{"compound": "Pd3RhNi", "space_group": "Cm", "method": "SevenNet-l3i5 (machine-learned potential)", "GH [GPa]": 56.18, "Young's modulus (Voigt–Reuss–Hill average) [GPa]": 154.2, "Γ-point frequency of the computational cell's topmost phonon branch [cm-1]": 201.4, "mixing energy relative to Rh4Ni and Pd4Ni in the I4/m structure [meV/atom]": 38.43, "Poisson's ratio νH in the Hill approximation": 0.372, "longitudinal acoustic velocity (polycrystalline average) [km s⁻¹]": 4.990}
{"compound": "V8Rh", "space_group": "I4/mmm", "system": "neutral vanadium monovacancy (v_{V}) (next to 2 Rh and 6 V), 27-atom cell", "method": "r2SCAN+rVV10+SOC", "density of electronic states g(E) within roughly 0.4 eV on either side of the Fermi level [states/eV per atom]": 1.181}
{"compound": "HgAsP", "space_group": "R3m", "system": "(11-20) surface, 7.0 Å film", "method": "r2SCAN meta-GGA", "CBM depth below vacuum [eV]": 4.62}
{"compound": "Ir2Rh3", "space_group": "P2_1/m", "system": "(010) surface, 3.8 Å film", "method": "r2SCAN+SOC", "density of electronic states g(E) within roughly 0.2 eV on either side of the Fermi level [states/eV per atom]": 1.859}
{"compound": "MgLa2N2", "space_group": "I4/mmm", "system": "(101) surface, 10.8 Å film", "method": "r2SCAN+SOC", "WF [eV]": 2.42}
{"compound": "Y3Zn2Ga", "space_group": "P4/mmm", "system": "(110) surface, 5.0 Å film", "method": "WC", "density of electronic states g(E) within roughly 0.2 eV on either side of the Fermi level [states/eV per atom]": 1.351}
{"compound": "sinoite (disilicon dinitride oxide)", "system": "vanadium replacing silicon, 1 in 16", "method": "HSE06 hybrid DFT", "computed energy gap between occupied and unoccupied states [eV]": 3.003, "total magnetic moment per cell [μB]": 1, "highest spin magnetic moment among all atomic sites [μB]": 0.974}
{"compound": "Sr2CaAg2", "space_group": "P4/mbm", "system": "europium replacing strontium (EuSr), 1 in 12", "method": "DFT (PBEsol)", "length of lattice vector a [angstrom]": 8.255, "unit cell dimension c [angstrom]": 4.553, "average nearest-neighbor distance at the 6-coordinate dopant site [angstrom]": 3.279, "ΔV_atom/V_atom [%]": -0.701}
{"compound": "tetragonal zircon BVO", "space_group": "I4_1/amd", "system": "indium replacing bismuth (In_{Bi}), 1 in 8", "method": "HSE06 hybrid DFT", "length of lattice vector a [angstrom]": 7.239, "unit cell dimension c [angstrom]": 6.409, "average nearest-neighbor distance at the 8-coordinate dopant site [angstrom]": 2.361, "ΔV_atom/V_atom [%]": -1.939}
{"compound": "Mg2Ni3B", "space_group": "R-3m", "system": "neutral Ni-on-Mg antisite, 24-atom cell", "method": "r2SCAN meta-GGA", "density of electronic states g(E) within roughly 0.4 eV on either side of the Fermi level [states/eV per atom]": 0.559}
{"compound": "MnTe2S6", "space_group": "C2/m", "system": "sheet, 1 layer", "method": "rVV10", "cleavage energy [J/m2]": 0.36}
{"compound": "BaSrUNiO6", "space_group": "F-43m", "method": "PBEsol+U", "shear sound speed (polycrystalline) [km s⁻¹]": 2.653, "elastic-constant Debye temperature TD [K]": 369.7}
{"compound": "Y6Rh5Pd", "space_group": "Cmmm", "system": "neutral Y vacancy (next to 2 Pd and 6 Rh), 36-atom cell, from the pure elements", "method": "HSE06 hybrid DFT", "remark": "doubtful: it includes the strain energy of another functional's geometry", "defect formation enthalpy ΔHf [eV]": 3.03}
{"compound": "boron phosphide", "space_group": "Fmm2", "method": "SCAN", "computed band-gap energy [eV]": 0.30, "measured": "BP (F-43m): band gap 2.0 eV (300 K)"}
{"compound": "W2RhCo", "space_group": "I4/mmm", "system": "silver replacing rhodium (AgRh), 1 in 8", "method": "HSE06 hybrid DFT", "density of electronic states g(E) within roughly 0.4 eV on either side of the Fermi level [states/eV per atom]": 0.385}
{"compound": "BaVF6", "space_group": "R-3m", "system": "(11-20) surface, 7.4 Å film", "method": "r2SCAN+rVV10", "CBM depth below vacuum [eV]": 5.57}
{"compound": "rhombohedral graphite (carbon)", "space_group": "R-3m", "system": "substitutional chlorine atom (ClC), 1.56% Cl", "method": "SCAN+rVV10", "computed largest energy gap near the Fermi level [eV]": 0.291, "computed energy gap between occupied and unoccupied states [eV]": 0.000, "measured": "undoped C (diamond, Fd-3m): band gap 5.5 eV (300 K)"}
{"compound": "1T-hafnium diselenide", "space_group": "P-3m1", "system": "ruthenium replacing hafnium (RuHf), 25% Ru", "method": "PBEsol+DMFT", "largest local d moment surviving at long times in the paramagnet [μB]": 0.729, "largest instantaneous d-electron local moment [μB]": 1.617}
{"compound": "Al5PAsSb3", "space_group": "Imm2", "system": "(010) surface, 8.4 Å film", "method": "HSE06 hybrid DFT", "surface energy γ [J/m2]": 0.67}
{"compound": "VCr", "space_group": "Fd-3m", "system": "(111) surface, 13.3 Å film", "method": "HSE06 hybrid DFT", "density of electronic states g(E) within roughly 0.2 eV on either side of the Fermi level [states/eV per atom]": 0.627}
{"compound": "WIrCo2", "space_group": "Cmcm", "system": "(010) surface, 8.9 Å film", "method": "optB88-vdW", "density of electronic states g(E) within roughly 0.2 eV on either side of the Fermi level [states/eV per atom]": 1.149, "spin polarization near the Fermi level [%]": -5.23, "highest spin magnetic moment among all atomic sites [μB]": 0.615}
{"compound": "CoNi2Sb", "space_group": "P4/mmm", "system": "neutral C interstitial, 32-atom cell, from the pure elements", "method": "r2SCAN meta-GGA", "defect formation enthalpy ΔHf [eV]": 0.40}
{"compound": "SnHg3S4", "space_group": "I-42m", "system": "(100) surface, 9.0 Å film", "method": "r2SCAN+SOC", "remark": "doubtful: it includes the strain energy of another functional's geometry", "surface energy γ [J/m2]": 0.27}
{"compound": "Ag2TeS", "space_group": "Cmc2_1", "system": "(110) surface, 12.2 Å film", "method": "vdW-DF3-opt1", "WF [eV]": 4.57}
{"compound": "ScSbSe3", "space_group": "P2_1/m", "system": "free-standing 2D crystal, 2 layers", "method": "HSE06+D3", "CBM depth below vacuum [eV]": 4.39}
{"compound": "copper", "space_group": "Fm-3m", "system": "substitutional tantalum atom (TaCu), 1 in 27", "method": "optPBE-vdW", "density of electronic states g(E) within roughly 0.4 eV on either side of the Fermi level [states/eV per atom]": 0.453}
{"compound": "WCr", "space_group": "Imma", "method": "r2SCAN meta-GGA", "density of electronic states g(E) within roughly 0.2 eV on either side of the Fermi level [states/eV per atom]": 0.533, "⟨vF⟩ [10⁵ m/s]": 5.667}
{"compound": "Ba2BiNbO6", "space_group": "C2/m", "system": "(010) surface, 12.0 Å film", "method": "HISS", "computed smallest direct gap [eV]": 4.130, "measured": "Ba2BiNbO6 (double perovskite, R-3): smallest direct gap 3.24 eV (film, UV-vis transmission and reflection)"}
{"compound": "Fe3Ir", "space_group": "P4/mmm", "system": "neutral hydrogen interstitial (H_{i}), 32-atom cell", "method": "DFT (PBEsol)", "density of electronic states g(E) within roughly 0.4 eV on either side of the Fermi level [states/eV per atom]": 0.822, "spin polarization near the Fermi level [%]": -10.12, "total magnetic moment per cell [μB]": 69.54, "highest spin magnetic moment among all atomic sites [μB]": 2.745}
{"compound": "Sr2SiF8", "space_group": "C2/m", "system": "(001) surface, 13.1 Å film", "method": "HSE06 hybrid DFT", "computed smallest direct gap [eV]": 7.248}
{"compound": "UCu2Ge2", "space_group": "I4/mmm", "method": "HSE12", "computed band-gap energy [eV]": 0.00, "measured": "band gap 0 eV (ThCr2Si2 type, a metal, no gap)"}
{"compound": "Ba2Au4Ga3Sb", "space_group": "C222", "system": "lanthanum replacing barium (LaBa), 1 in 6", "method": "vdW-DF-cx", "remark": "doubtful: it includes the strain energy of another functional's geometry", "ΔE_sub [eV]": 0.10}